Ag5ScSi [P4/mmm, tetragonal], constrained to the ScPt5Si lattice by DFT-HSE06 => electronic density of states near the Fermi level (within about 0.2 eV) 0.391 states/eV per atom
CdCu2SiSe2Te2 [C2, monoclinic] by SevenNet-0+D3(BJ) (machine-learned potential) => atomic volume 25 Å3/atom
AgTiF6 [P-1, triclinic] by HISS => calculated band-gap energy 3.9 eV
Fr4ClBr3 [Pm-3m, cubic] by DFT-HSE06 => atomic volume 51 Å3/atom
Ga2Fr2As2O [C2/m, monoclinic] by r²SCAN+D3(BJ) => min. optical phonon freq. at Γ (imag. as negative) 39.69 cm^-1
AlIn3SbAs3 [Pmm2, orthorhombic] by DFT-HSE06 (remark: without LO-TO splitting) => highest-frequency Γ mode without LO–TO splitting 332 cm^-1
Zn2Ca2Ba [Cmmm, orthorhombic] by DFT-PBEsol => electronic density of states near the Fermi level (within about 0.2 eV) 0.976 states/eV per atom, VRH shear modulus G 12.90 GPa, Young's modulus E in the Hill approximation 32.61 GPa, Hill-averaged Poisson ratio 0.264, longitudinal acoustic velocity (polycrystalline average) 3.325 km s⁻¹, transverse acoustic velocity vT in polycrystalline form 1.883 km s⁻¹
monoclinic Cu2SiS3 [Cc], +1.2% uniaxial strain along [001] by PBE0 => calculated smallest valence-to-conduction band gap at the same k-point 3.130 eV, strain energy per atom 0.831 meV/atom, uniaxial stress (+ tensile, − compressive) 1.259 GPa [observed: unstrained Cu2SiS3 (Cc): band gap 2.56 eV (powder)]
MgZn4SSe4 [R3m] by DFT-r2SCAN => enthalpy of formation -1.0 eV atom⁻¹
ZrIn2Cl6 [P-3m1, trigonal] by DFT (LDA) => calculated band-gap energy 2.2 eV
AuZnGe [F-43m] by vdW-DF3-opt1 (remark: without LO-TO splitting) => highest-frequency Γ mode without LO–TO splitting 152 cm^-1
NaAgTe [P4/nmm] by DFT-r2SCAN => CBM effective mass 0.13 mₑ
TaSi [I41/amd, tetragonal] by DFT-HSE06 (remark: doubtful: it includes the strain energy of another functional's geometry) => enthalpy of formation -0.2 eV atom⁻¹
Ga5N3As2 [R3m], at 7.5 GPa by r²SCAN+D4 => atomic volume 14 Å3/atom
CaAgSb [P63mc] by SCAN+rVV10 (remark: doubtful: the gap is so narrow that the bands may be inverted) => CBM effective mass 0.34 mₑ
Hg2Mg2S3Se [R3m, rhombohedral], under biaxial strain of -1% in the (11-20) plane by DFT-PBEsol => strain energy per atom 1.216 meV/atom, average of the two in-plane principal stresses (tension taken as positive) -0.783 GPa
Al2At3 [I41/amd], on the lattice of Tl2At3 by vdW-DF-cx (remark: doubtful: the k-mesh, or the interpolation on it, may be too coarse) => electronic density of states near the Fermi level (within about 0.2 eV) 0.258 states/eV per atom
Rb4SSe [P4/mmm, tetragonal], under biaxial strain of +0.5% in the (001) plane by GAM => average of the two in-plane principal stresses (tension taken as positive) 0.149 GPa
NbVW [P-3m1], +5.4% shear strain between [0001] and [1-100] by DFT-HSE06 => calculated band-gap energy 0.0 eV
SnCaBaF8 [Cm, monoclinic] by DFT-PBEsol => static relative permittivity 9
In3SnGe2Sb3 [R3] by vdW-DF3-opt1 => electronic density of states near the Fermi level (within about 0.4 eV) 0.381 states/eV per atom, mixing energy relative to InSnSb and InGeSb in the P3m1 structure 6.693 meV/atom
LaZrPd2Ge2 [P-3m1] by SevenNet-0 (machine-learned potential) => second-order elastic constant C44 23.44 GPa, Hill-averaged Poisson ratio 0.391, longitudinal acoustic velocity (polycrystalline average) 4.036 km s⁻¹, transverse acoustic velocity vT in polycrystalline form 1.706 km s⁻¹, Debye temperature from elastic constants 209.9 K
In4NPAs2 [R3m], +2% uniaxial strain along [1-100], other dimensions held by DFT-PBEsol => min. optical phonon freq. at Γ (imag. as negative) 34.04 cm^-1
LaNi2PC [Cmcm] by DFT-r2SCAN (remark: without LO-TO splitting) => highest-frequency Γ mode without LO–TO splitting 656 cm^-1